Calculated properties

1. CoZnTe2 (P-4m2): B3LYP magnetization M 0.00 μ_B/atom
2. Mg4ReN4 (No. 215): DFT-PBE electronic density of states near the Fermi level (within about 0.2 eV) 0.438 states/eV per atom, spin polarisation in the vicinity of the Fermi level 33.88 %, maximum local spin moment 1.538 Bohr magnetons
3. Cd4Te3Se (No. 215), (111) biaxial strain, ε_∥ = +1%, ε_⊥ = 0: DFT-PBE calculated lowest direct bandgap 0.401 eV
4. Sr3Ti2NbO9 (No. 123): DFT (LDA) electronic density of states near the Fermi level (within about 0.4 eV) 0.163 states/eV per atom
5. Ni4GeSi3 (No. 4): GFN1-xTB (tight binding) (remark: doubtful: it relaxed to a cell whose proportions differ from the given one's by over 8%) cell volume per atom 13.8 Å³/atom
6. monoclinic Ga2S3 (Cc): DFT-r2SCAN cell volume per atom 22.0 Å³/atom [lab value: volume 21.34 Å³/atom (294 K, diffraction)]
7. Th2Al (I4/mcm): DFT-PBEsol K_0 73 GPa
8. HfZrTi2N4 (No. 47): DFT (LDA) electronic density of states near the Fermi level (within about 0.2 eV) 0.388 states/eV per atom
9. Na2SrGeS4 (I-42m), +3% uniaxial strain along [001], other dimensions held: MACE-MPA-0 (machine-learned potential) E_strained − E_unstrained 3.727 meV per atom, uniaxial normal stress (compression negative) 1.578 GPa
10. ZrSnSe4, two-dimensional crystal: DFT-PBE electronic density of states near the Fermi level (within about 0.2 eV) 0.207 states/eV per atom
11. CaMgS2 (No. 166): DFT-PBE calculated VBM–CBM gap 2.76 eV
12. Mo3VS8 (No. 187), biaxial ε_∥ = -1.5%, (0001) plane: PBE+D3(BJ) magnetization M 0.06 μ_B/atom
13. B1 AlSb: PET-MAD-S 1.6 (machine-learned potential) arithmetic mean of the Voigt and Reuss shear moduli 21.86 GPa, Hill Young's modulus E_H 58.17 GPa, second-order elastic constant C11 132.4 GPa, second-order elastic constant C12 19.73 GPa, second-order elastic constant C44 10.15 GPa [lab value: AlSb (F-43m): shear modulus 31.9 GPa, Young's modulus 83 GPa (polycrystal, 298 K)]
14. TaNbP2 (No. 5): DFT-PBEsol cell volume per atom 15.5 Å³/atom
15. 3R-MoS2, under uniaxial strain of +1.6% in the [11-20] direction: DFT-HSE06 calculated VBM–CBM gap 1.31 eV
16. Li3Cl2Br (No. 187): DFT-PBE (remark: without LO-TO splitting) highest phonon wavenumber at q = 0 (without LO–TO splitting) 401 cm^-1